PBEsol run on Sc2CF2 MXene finished: bulk modulus B0 = 52 GPa
r²SCAN run on Zr2V3Ir [P63/mmc, No. 194], neutral vacant Zr site, supercell of 36 atoms finished: mean outward displacement of first-shell atoms from the defect site = -0.012 angstrom, max. displacement of host atoms = 0.130 angstrom
HSE06 run on Mn2ZnC [P63/mmc, No. 194], neutral vacant Zn site, 32-atom cell, chemical potentials of the pure elements (remark: doubtful: it includes the strain energy of another functional's geometry) finished: E_form = 1.44 eV
PET-OMat-S (machine-learned potential) run on NbAu2Zn3 [P4/mmm, No. 123], neutral vacant Nb site, 24-atom cell, chemical potentials of the pure elements finished: E_form = 1.66 eV
r2SCAN+SOC run on La2Pt3Sn [P63/mmc, No. 194], neutral antisite Pt on the Sn sublattice, supercell of 36 atoms finished: near-Fermi-level density of states (DOS, window half-width ≈ 0.4 eV) = 0.665 states/eV per atom
LDA run on Au5Sn [R32, No. 155], Co replacing Sn, substitution level 1/4 finished: degree of spin polarisation around EF = -29.54 %, net magnetic moment of the simulation cell (spin only) = 1.953 μB, maximum spin magnetic moment on a single atom = 1.850 μB
r2SCAN+SOC run on Ca3ZnAl3Sn2 [P-62m], (10-10) surface, 18.8 Å film (remark: doubtful: it includes the strain energy of another functional's geometry) finished: E_surf = 0.81 J/m2
PBEsol run on Fe5As [Cmmm], (010) surface, 11.8 Å film finished: electron work function = 5.14 eV
r2SCAN+rVV10 run on ZrWMo2S8 [P3m1, No. 156] finished: unit cell dimension a = 3.265 angstrom, c-axis lattice parameter = 24.80 angstrom
spline MEAM (force field) run on Ti [P6/mmm, No. 191] finished: volume = 17.2 Å^3/atom [measured: Ti (P63/mmc): volume = 17.66 Å³/atom (diffraction)]
SG4 run on ScNi5Al4 [P4/mmm], (110) surface, 6.1 Å film (remark: doubtful: it includes the strain energy of another functional's geometry) finished: E_surf = 1.76 J/m2
PET-OMat-S+D3(BJ) (machine-learned potential) run on Ti2Pt2GaSb [I-42d] finished: single-crystal elastic constant C44 = 69.56 GPa, Poisson's ratio (Voigt–Reuss–Hill average) = 0.331, aggregate compressional wave velocity VP = 4.688 km/s, speed of sound (shear waves, polycrystal) = 2.357 km/s, Debye characteristic temperature from elastic data = 297.9 K
HSE06 run on RbMgAuTe2 [C2/m, No. 12], neutral antisite Rb on the Au sublattice, 30-atom cell, chemical potentials of the pure elements (remark: doubtful: it includes the strain energy of another functional's geometry) finished: E_form = -0.91 eV
r2SCAN+SOC run on Hf3C2Sb [P63/mmc, No. 194] finished: near-Fermi-level density of states (DOS, window half-width ≈ 0.4 eV) = 0.329 states/eV per atom
WC run on Ca6Au5Cu [Cmmm, No. 65], neutral interstitial Cu, 36-atom cell, chemical potentials of the pure elements (remark: doubtful: it includes the strain energy of another functional's geometry) finished: E_form = 1.04 eV
BEEF-vdW run on InGaAl4P6 [P3m1, No. 156], neutral vacant P site (site 4 of 6), 48-atom cell, chemical potentials of the pure elements (remark: doubtful: it includes the strain energy of another functional's geometry) finished: E_form = 4.07 eV
PET-OMat-S (machine-learned potential) run on MgMnPt2 [P4/mmm, No. 123], Mo replacing Mn, substitution level 1/8 (remark: not the ground state) finished: energy of substitution = 1.62 eV
PBEsol run on Ge2SeO3 [P21, No. 4] (remark: doubtful) finished: orientationally averaged effective hole mass (harmonic average) = 3.869 m0
TASK run on In4Ga3BP8 [P2, No. 3], neutral vacant P site (site 3 of 4), supercell of 32 atoms finished: calculated width of the largest electronic gap close to EF = 0.579 eV, calculated occupied-unoccupied gap = 0.000 eV
HSE06 run on ordered W0.5Mo0.5Se2 [R3m, No. 160], I replacing Se (site 4 of 4), substitution level 1/16 finished: calculated width of the largest electronic gap close to EF = 0.934 eV, calculated occupied-unoccupied gap = 0.000 eV [measured: W0.5Mo0.5Se2 (monolayer, P63/mmc): optical gap = 1.65 eV (monolayer, 12 K, photoluminescence)]
BEEF-vdW run on NaPt3O4 [Pm-3n] finished: near-Fermi-level density of states (DOS, window half-width ≈ 0.4 eV) = 0.297 states/eV per atom
HSE06 run on ordered PbSe0.25Te0.75 [Pm, No. 6] finished: calculated width of the largest electronic gap close to EF = 0.684 eV, calculated occupied-unoccupied gap = 0.684 eV
BLYP run on Ti3MoRu2 [P4/mmm, No. 123], (110) slab, slab thickness = 8.7 Å finished: electron work function = 3.62 eV
HSE06 run on HgZn2S2Se [P3m1, No. 156], (11-20) slab, slab thickness = 7.9 Å finished: CBM depth below vacuum = 3.98 eV
PBEsol run on Mg7PdC4 [Immm, No. 71], short dopant–dopant distance finished: calculated occupied-unoccupied gap = 0.000 eV, calculated width of the largest electronic gap close to EF = 0.600 eV
PBEsol run on CoNi7 [Fm-3m, No. 225] finished: formation energy per atom = 0.01 eV/atom
PBEsol run on Pb4Cd2TeSe5 [C2, No. 5] (remark: doubtful: the gap is so narrow that the bands may be crossed or inverted) finished: calculated electronic band gap = 0.07 eV
r2SCAN+D3(BJ) run on CaRhAsF [P4/nmm, No. 129], (100) slab, slab thickness = 10.0 Å finished: E_surf = 1.14 J/m2
PBEsol run on Ni3Cu [Imm2, No. 44], (100) slab, slab thickness = 3.7 Å finished: electron work function = 4.58 eV
r2SCAN+rVV10 run on Fe4Co2SnSi [P-4m2], Ru substituting for Fe (13-fold site), 1 in 16 finished: near-Fermi-level density of states (DOS, window half-width ≈ 0.4 eV) = 0.595 states/eV per atom, degree of spin polarisation around EF = -32.08 %, net magnetic moment of the simulation cell (spin only) = 46.4 μB, maximum spin magnetic moment on a single atom = 3.009 μB
HSE12s run on Ag4In [R-3m, No. 166], (0001) slab, slab thickness = 11.7 Å finished: electron work function = 4.09 eV
SOGGA run on HfTi2Al4 [I4/mmm, No. 139], (101) slab, slab thickness = 16.6 Å finished: electron work function = 4.43 eV